{"compound": "Si4Ti5", "space_group": "#92", "method": "DFT (r2SCAN)", "shear modulus [GPa]": 102, "Young's modulus [GPa]": 250, "observed": "Young's modulus = 241 GPa (polycrystal, nanoindentation at 50 mN)"}
{"compound": "As3Cd2SbSn2", "space_group": "#5", "method": "r2SCAN+rVV10", "shear modulus [GPa]": 24, "Young's modulus [GPa]": 62}